[HSE06@PBE] anti-K2NiF4-type Ca4P2O, +1.12% shear strain between [001] and [110]: calculated energy band gap = 2.20 eV
[LDA] TiGeSi (Fdd2) (remark: doubtful: it includes the strain energy of another functional's geometry): heat of formation = -0.56 eV/atom
[r²SCAN] BiCuSeO (P4/nmm), at 5 GPa: relative volume change = -5.055 %
[r²SCAN] B2 W0.5Mo0.5 (Pm-3m), -4.5% uniaxial strain along [111]: near-Fermi-level density of states (DOS, window half-width ≈ 0.2 eV) = 0.469 states/eV per atom, energy difference ΔE with respect to the unstrained lattice = 41.09 meV per atom, σ (uniaxial, tension positive) = -19.31 GPa
[r²SCAN] AgO (P42/mmc), -0.8% biaxial strain in the (001) plane (remark: without LO-TO splitting): highest optical phonon frequency at Γ = 472 cm-1
[GGA-PBEsol] ordered InP0.5As0.5 (P-4m2), +4.5% shear strain between [110] and [001]: average nearest-neighbor distance = 2.565 Å, shortest As–neighbor distance in the first coordination shell = 2.607 Å, maximum first-shell bond length around arsenic = 2.633 Å
[GGA-PBE] CoNi3Si4 (R3), +3% biaxial strain in the (0001) plane: near-Fermi-level density of states (DOS, window half-width ≈ 0.2 eV) = 0.342 states/eV per atom, energy difference ΔE with respect to the unstrained lattice = 17.51 meV per atom, direction-averaged in-plane stress σip (positive for tension) = 7.788 GPa
[GGA-PBE] Ga3Al2P3Sb2 (R3m) (remark: doubtful): near-Fermi-level density of states (DOS, window half-width ≈ 0.2 eV) = 0.028 states/eV per atom
[GGA-PBEsol] CaCoSi2O6 (C2/c), -2% uniaxial strain along [010]: maximum first-shell bond length around calcium = 2.647 Å, mean transverse strain ε_trans = 0.536 %
[r²SCAN+D3(BJ)] InAsS4, atomically thin sheet, +4% biaxial strain in its plane (remark: doubtful: so small a gap may close between the k-points): calculated energy band gap = 0.02 eV
[SevenNet-l3i5 (machine-learned potential)] ordered Zr0.75Hf0.25O2 (Pmm2), +0.75% uniaxial strain along [100]: energy difference ΔE with respect to the unstrained lattice = 0.387 meV per atom, σ (uniaxial, tension positive) = 1.404 GPa
[GGA-PBEsol] Al2Si2O7 (C2/c): heat of formation = -2.99 eV/atom [experiment: Al2Si2O7 (metakaolinite): formation enthalpy -792.7 kcal/mol (298 K)]
[GGA-PBE] AuCu2Sn3 (Cm), -1.5% biaxial strain in the (001) plane: calculated energy band gap = 0.00 eV
[r²SCAN] Na4FeO3 (Cc), spins alternating (001) planes: density ρ = 2.783 g/cm³, average nearest-neighbor distance = 2.073 Å [experiment: Na4FeO3 (Cc): density 2.75 g/cm³ (single crystal)]
[GGA-PBEsol] Ag5CuSn2 (Pmm2), -0.75% uniaxial strain along [100]: maximum first-shell bond length around silver = 3.020 Å, mean transverse strain ε_trans = 0.261 %
[GW (G0W0 from PBE)] BaSrTi2O6 (P4mm): calculated minimum direct band gap = 3.866 eV [experiment: BaSrTi2O6 (alloy, Pm-3m): smallest direct gap 3.96 eV (film, optical transmittance)]
[LDA] Mg3Hf3Tl2 (Amm2): atomic volume = 20.6 Å³ per atom
[GGA-PBEsol] Au (Fm-3m) (remark: doubtful): c11 = 194.2 GPa, c12 = 167.0 GPa, ν_VRH = 0.433, vL (polycrystal) = 3.292 km s⁻¹ [experiment: C11 186 GPa (single crystal, 298 K, adiabatic), C12 157 GPa (fcc, single crystal, 298 K), Poisson's ratio 0.422 (cast), longitudinal speed of sound 3.24 km/s (polycrystal, 295 K)]
[GGA-PBEsol] Pt6AgIn (P4/mmm), +1% biaxial strain in the (110) plane: calculated energy band gap = 0.00 eV
[MACE-MPA-0 (machine-learned potential)] nantokite (CuCl): shear modulus (VRH average) = 9.36 GPa, VRH-averaged elastic modulus E = 25.86 GPa, E − EWZ = -6.00 meV per atom, ν_VRH = 0.382, vL (polycrystal) = 3.455 km s⁻¹, transverse sound velocity vt of the polycrystalline aggregate = 1.510 km s⁻¹ [experiment: shear modulus 8.9 GPa, Young's modulus 24.8 GPa, Poisson's ratio 0.396 (zincblende, Hill average from single-crystal stiffnesses, ultrasonic pulse), longitudinal speed of sound 3.512 km/s (zincblende, Hill average from single-crystal stiffnesses, ultrasonic pulse), transverse speed of sound 1.456 km/s (zincblende, Hill average from single-crystal stiffnesses, ultrasonic pulse)]
[r²SCAN+D3(BJ)] TaWS2Te2 (P-6m2): atomic volume = 22.2 Å³ per atom
[HSE06@PBE] HfPtS4 (P2/m), +2% uniaxial strain along [100]: calculated energy band gap = 1.33 eV
[GGA-PBE] ScCu2InO4 (C2/m), -2% biaxial strain in the (001) plane (remark: doubtful): orientationally averaged effective hole mass (harmonic average) = 3.246 m0
[PBE+D3(BJ)] ScTaSe2Te2 (P3m1), -2% uniaxial strain along [11-20]: mean transverse strain ε_trans = 0.532 %